First-principles data

orthorhombic VIr, -2.4% [010] uniaxial strain by SG4 => minimum optical phonon frequency ω_min at the Γ point (imaginary modes negative) 124.8 cm⁻¹
Cd5SSe4 (space group R3m) by LDA => average volume per atom 26.8 Å³/atom
K4H2SeSI2 (space group Pm) by LDA => reciprocal of the direction-averaged inverse hole effective mass 1.139 m0, E_mix (ref. K₂HSI and K₂HSeI, both P21/m) 1.389 meV/atom
Ge2 Hg2 P3 Sb1 (space group No. 5), cell parameters taken from Hg₂Ge₂P₃As by HSEsol => calculated Eg 0.67 eV
Ba1 Br1 Cl1 H1 (space group No. 6), pressure: 2 GPa by r2SCAN+SOC => average volume per atom 25.6 Å³/atom
Hg2 Mg1 S6 Zn3 (space group No. 156), pressure: 1.5 GPa by HSE06 => minimum optical phonon frequency ω_min at the Γ point (imaginary modes negative) 22.11 cm⁻¹
Mn2 Sc1 Si2 (space group No. 139), cell parameters taken from DyMn₂Si₂ by PBEsol => magnetic moment per atom 0.70 μ_B/atom
In2 N5 Sc3 (space group No. 160), cell parameters taken from Ga₂Sc₃N₅ by r2SCAN => low-frequency dielectric constant 10.6
HgN2 (space group C2/m) by r2SCAN => electron band mass 0.19 m0
Be1 Cd1 Te4 Zn2 (space group No. 111) by r2SCAN => calculated Eg 1.86 eV
Cd4 Mg1 S1 Se4 (space group No. 44) by PET-OMAD-S (machine-learned potential) => minimum optical phonon frequency ω_min at the Γ point (imaginary modes negative) 34.20 cm⁻¹, direction-averaged lattice contribution to the thermal conductivity at room temperature 5.032 W/(m·K), lattice thermal conductivity (κxx + κyy + κzz)/3 at room temperature with one isotope per element 5.112 W/(m·K)
Ca1 Cd1 Se1 Te2 Zn1 (space group No. 5) by PBEsol => minimum optical phonon frequency ω_min at the Γ point (imaginary modes negative) 21.96 cm⁻¹
Al1 As5 B2 In2 (space group No. 8) by PBEsol => bulk elastic modulus 80 GPa
Cu2MnSiSe4 (space group I-42m), +0.8% biaxial strain in the (001) plane by SevenNet-0 (machine-learned potential) => average volume per atom 22.2 Å³/atom
AuF3 (space group P6322) by HISS => calculated Eg 0.00 eV
Ag1 Zn1 (space group No. 166) by r2SCAN+D3(BJ)-ATM+SOC => average volume per atom 15.5 Å³/atom [experiment: Ag1 Zn1 (Pm-3m): volume = 15.72 Å³/atom (diffraction)]
Br6 Hg1 In1 K1 (space group No. 149) by PBEsol => minimum optical phonon frequency ω_min at the Γ point (imaginary modes negative) 25.10 cm⁻¹, mean high-frequency relative permittivity 3.686, mean long-wavelength refractive index 1.920
Al2 As1 Ga1 P2 (space group No. 119), +1.5% [110] uniaxial strain by M08-HX => calculated direct band gap 4.564 eV
TiMo2V (space group F-43m) by AM05 => average DOS within approximately ±0.2 eV of the Fermi level 1.260 states/eV per atom, ⟨vF⟩ 4.456 10⁵ m/s
Al1 Cu2 Ga1 Te4 (space group No. 82) by SCAN => calculated direct band gap 0.901 eV [experiment: Al1 Cu2 Ga1 Te4 (alloy, I-42d): band gap = 1.42 eV (nanostructure)]
K5AuBr4 (space group C2/m) by r2SCAN => average distance d_avg from Br to the 6 nearest atoms 3.305 Å
HgInBr (space group F-43m) by SevenNet-l3i5 (machine-learned potential) (remark: without LO-TO splitting) => highest Γ-point phonon frequency 27 cm⁻¹
niobium pentoxide (space group No. 43) by PBEsol (remark: doubtful) => lattice constant a 11.37 Å, lattice parameter c 5.456 Å
Al1 B2 Ga2 Sb5 (space group No. 8) by MS-PBEl (remark: doubtful: the gap is so narrow that the bands may be inverted) => electron band mass 0.30 m0
N2 Si1 (space group No. 205), +1% [111] uniaxial strain by M05 => calculated Eg 7.15 eV
silica (space group No. 5), -0.75% [100] uniaxial strain by HSE06+BSE => binding energy E_bind of the lowest momentum-direct exciton 1.602 eV, refractive index at 589 nm including excitonic effects 1.495 [experiment: unstrained SiO2 (phase not stated): refractive index = 1.55 (mean index); unstrained SiO2 (α-quartz, P3121): exciton binding energy = 0.6 eV (single crystal, approximate, absorption edge minus first exciton peak)]
Al1 P1 S1 Si1 (space group No. 156) by LDA => E_f -0.54 eV per atom
C4 Hf2 Mo1 Ta1 (space group No. 139) by HSE06 => calculated Eg 0.00 eV
C4 Nb2 Ta1 Ti1 (space group No. 25) by r2SCAN => average volume per atom 11.0 Å³/atom
Al1 Ti2 (space group No. 194) by PET-OMAD-S (machine-learned potential) => elastic tensor component C44 58.81 GPa, Poisson's ratio νH in the Hill approximation 0.265, polycrystalline longitudinal elastic wave velocity vl 6.625 km s⁻¹, vt (polycrystal) 3.746 km s⁻¹, Debye temperature from elastic wave velocities 491.4 K
YMn2Ga2C (space group P4/mmm), -1% uniaxial strain along [100] by PBEsol => average DOS within approximately ±0.2 eV of the Fermi level 0.545 states/eV per atom, spin polarisation near the Fermi level -18.79 %, max. atomic spin moment ms 0.941 μB, strain energy 1.420 meV/atom, uniaxial stress σ (positive in tension) -3.325 GPa
Ag1 Cl6 Cs2 Ir1 (space group No. 225) by PBEsol (remark: doubtful: two programs disagree under PBEsol) => reciprocal of the direction-averaged inverse hole effective mass 2.325 m0